Cu2GePd6 (100) surface [C2/m, #12], 8.0 Å thick film by HISS => computed VBM–CBM gap 0.0 eV
La2N2S2Ti [I4/mmm, #139] by DFT-PBEsol => volume 17 Å^3/atom
Ag3Br2Cl2 [P-1, #2] by MACE-MPA-0 (machine-learned potential) => compression modulus 17 GPa
TiSn3S8 [P-3m1], Se substituting for S (site 3 of 4), 1 in 24 by mBEEF (remark: doubtful: it includes the strain energy of another functional's geometry) => substitution energy 0.2 eV
AuPt2Sr4 [R-3m, #166] by DFT (LDA) => DOS near EF (about ±0.2 eV) 0.582 states/eV per atom
AgMg6Rh (100) surface [I4/mmm, #139], 4.6 Å thick film by DFT (r2SCAN) => E_vac − EF 3.6 eV
ordered PtSe1.4Te0.6 [P3m1, #156], neutral missing Pt atom (site 2 of 5), 45-atom supercell, referenced to the pure elements by rev-vdW-DF2 (remark: doubtful) => E_form 1.9 eV
Pt2NiCu5 [R3m] by DFT (r2SCAN) => total magnetic moment per atom 0.1 μ_B/atom
CoO6PbRu [P312, #149], neutral missing O atom, 27 atoms per supercell by hybrid DFT (HSE06) => DOS near EF (about ±0.4 eV) 0.122 states/eV per atom, spin polarisation in the vicinity of the Fermi level 48.41 %, total magnetization of the cell 5.336 μ_B, maximum local spin moment 1.456 μ_B
Co8NbTa2W [P3m1, #156], neutral missing Ta atom (next to 12 Co, 3 Ta and 1 W), 36-atom supercell, referenced to the pure elements by hybrid DFT (HSE06) (remark: doubtful: it includes the strain energy of another functional's geometry) => E_form 2.0 eV
Au5In9Sn [Cm, #8], Pd substituting for Au (site 1 of 5), substitution level 1/15 by DFT-PBEsol => lattice parameter a 8.040 Å, b-axis length 4.636 Å, c-axis lattice parameter 18.96 Å, average distance from the dopant site to its 8 nearest neighbors 2.767 Å, volume change per atom -0.536 %
GeS3Si [P21/c, #14], two-dimensional crystal, 1 layer thick by HISS => computed minimum vertical band gap 3.661 eV
rubidium trichlorostannate (RbSnCl3) [Amm2, #38] by MS0 (remark: doubtful: it includes the strain energy of another functional's geometry) => formation energy from the elements -1.5 eV per atom
scheelite-type calcium molybdenum oxide (101) surface, 4.7 Å thick film by hybrid DFT (HSE06) => computed VBM–CBM gap 6.1 eV; vs experiment: bulk CaMoO4 (tetragonal scheelite, I41/a): band gap 4.5 eV (single crystal, optical absorption)
HfNbMnCo [F-43m] by SevenNet-0 (machine-learned potential) (remark: without LO-TO splitting) => highest-frequency Γ mode without LO–TO splitting 155 cm⁻¹
AlCr3Hf2 [R-3m, #166], Zn substituting for Al, substitution level 1/4 by hybrid DFT (HSE06) => substitution energy 0.9 eV
IPSrZr [R3m, #160] by DFT-PBEsol (remark: doubtful: the average over energy may be far from the value at the Fermi level itself, and can even change the other way) => DOS near EF (about ±0.4 eV) 0.572 states/eV per atom
ordered Ni2BiSbAs1.5P0.5 [P1, #1] by MS-PBEl (remark: doubtful: it includes the strain energy of another functional's geometry) => alloy formation enthalpy from the P21 parent compounds Ni2BiSbAs2 and Ni2BiSbP2 0.995 meV/atom
AISe (AgInSe2) [R-3m, #166], Pt substituting for In, substitution level 1/7 by hybrid DFT (HSE06) => computed widest DOS gap near the Fermi level EF 0.250 eV, computed E_LUMO − E_HOMO 0.000 eV; vs experiment: undoped AgInSe2 (I-42d): band gap 1.18 eV
BaGeSi [Amm2, #38] by DFT (LDA) => DOS near EF (about ±0.4 eV) 0.514 states/eV per atom
IrMgP (010) surface [P21/c, #14], 7.7 Å thick film by DFT (r2SCAN) => E_surf 1.4 J/m²
BiBr6Rh, neutral missing Bi atom in a sheet, 32 atoms per supercell by vdW-DF2 => ionization potential (IP) 6.8 eV
Al3Fe2 (001) surface [I4/mmm, #139], 14.2 Å thick film by DFT (r2SCAN) => DOS near EF (about ±0.2 eV) 0.661 states/eV per atom, maximum local spin moment 0.019 μ_B
2H-silver aluminium oxide by r²SCAN+D3(BJ) => computed widest DOS gap near the Fermi level EF 1.936 eV, computed E_LUMO − E_HOMO 1.936 eV; vs experiment: AgAlO2 (β, cristobalite type): band gap 2.95 eV